DFT results

When nitrate of potash (R3m, rhombohedral) is calculated with DFT (PBEsol), the calculated largest energy gap near the Fermi level is 2.986 eV and the calculated energy gap between occupied and unoccupied states is 2.986 eV. In experiments on WMoS4 (alloy, P63/mmc), the band gap is 1.4 eV (photoluminescence at ambient conditions). When WMoS4 (P-6m2) is calculated with DFT (PBE), the calculated largest energy gap near the Fermi level is 0.929 eV and the calculated energy gap between occupied and unoccupied states is 0.929 eV. When undoped ZrSe2 (1T, P-3m1) is measured, the band gap is 1.2 eV. When Y on the Zr site (Y$_{Zr}$) in zirconium(IV) selenide (Pca2$_1$, orthorhombic) (1 in 8) is calculated with GFN1-xTB (tight binding), the calculated largest energy gap near the Fermi level is 0.222 eV and the calculated energy gap between occupied and unoccupied states is 0.000 eV. In the lab, MgZn3Te4 (alloy, F-43m) shows a band gap of 2.4 eV (UV-vis-NIR transmittance). When MgZn3Te4 (Pmm2) is calculated with r²SCAN+rVV10, the calculated largest energy gap near the Fermi level is 1.924 eV and the calculated energy gap between occupied and unoccupied states is 1.924 eV. When a neutral missing Si atom (v$_{Si}$) (site 1 of 3) in HfTiZr$_2$Si$_4$O$_{16}$ (C2, monoclinic) (24-atom cell) is calculated with PW91, the calculated largest energy gap near the Fermi level is 2.150 eV and the calculated energy gap between occupied and unoccupied states is 0.580 eV. When a sheet of W2MoS6 is calculated with GFN1-xTB (tight binding), the calculated largest energy gap near the Fermi level is 1.839 eV and the calculated energy gap between occupied and unoccupied states is 1.839 eV. We ran PBE0 on a neutral Se vacancy in Bi2O2Se (I4/mmm) (25-atom cell) (remark: doubtful) and found that its calculated largest energy gap near the Fermi level is 1.049 eV. When undoped SiO2 (α-quartz, P3121) is measured, the band gap is 8.9 eV. We ran DFT (PBEsol) on a neutral O vacancy (site 2 of 3) in orthorhombic tridymite (SiO2) (C2221) (36-atom cell) and found that its calculated largest energy gap near the Fermi level is 5.355 eV and its calculated energy gap between occupied and unoccupied states is 5.355 eV. When Br on the Cl site (Br$_{Cl}$) in beryllium dichloride (C2/c, monoclinic) (1 in 20) is calculated with HSE06@PBE, the calculated largest energy gap near the Fermi level is 7.493 eV and the calculated energy gap between occupied and unoccupied states is 7.493 eV. We ran DFT-LDA on a neutral missing O atom (v$_{O}$) (next to 1 Cu and 1 Li) in LiLa$_4$CuO$_8$ (Cmmm, orthorhombic) (28-atom cell) (remark: doubtful) and found that its calculated largest energy gap near the Fermi level is 0.303 eV and its calculated energy gap between occupied and unoccupied states is 0.273 eV. Experiment gives InF3 (R-3c) a band gap of 8.2 eV. We ran DFT-LDA on InF3 (R-3c) and found that its calculated largest energy gap near the Fermi level is 3.726 eV and its calculated energy gap between occupied and unoccupied states is 3.726 eV. When Sr$_2$H$_3$I (P$\bar{3}$m1, trigonal) is calculated with HSE06 hybrid DFT, the calculated largest energy gap near the Fermi level is 2.971 eV and the calculated energy gap between occupied and unoccupied states is 2.971 eV. Experiment gives HgS (P3221) a band gap of 2.0 eV (α (cinnabar, hexagonal)). When mercury(II) sulfide (P3$_2$21, trigonal) is calculated with DFT (PBE), the calculated largest energy gap near the Fermi level is 1.830 eV and the calculated energy gap between occupied and unoccupied states is 1.830 eV. When SnSeO$_4$ (Pnma, orthorhombic) is calculated with HSEsol, the calculated largest energy gap near the Fermi level is 4.050 eV and the calculated energy gap between occupied and unoccupied states is 4.050 eV. Experimentally, undoped AlAs (F-43m) has a band gap of 2.17 eV (298 K). We ran DFT-LDA on Te substituting for As in wurtzite AlAs (P63mc) (1 in 24) and found that its calculated largest energy gap near the Fermi level is 1.527 eV and its calculated energy gap between occupied and unoccupied states is 0.000 eV. In the lab, MgSnN2 (alloy, Fm-3m) shows a band gap of 2.3 eV. We ran r2SCAN meta-GGA on magnesium tin nitride (R3m, rhombohedral) (remark: doubtful: the k-points may have missed a band edge, or a crossing of bands) and found that its calculated largest energy gap near the Fermi level is 0.345 eV.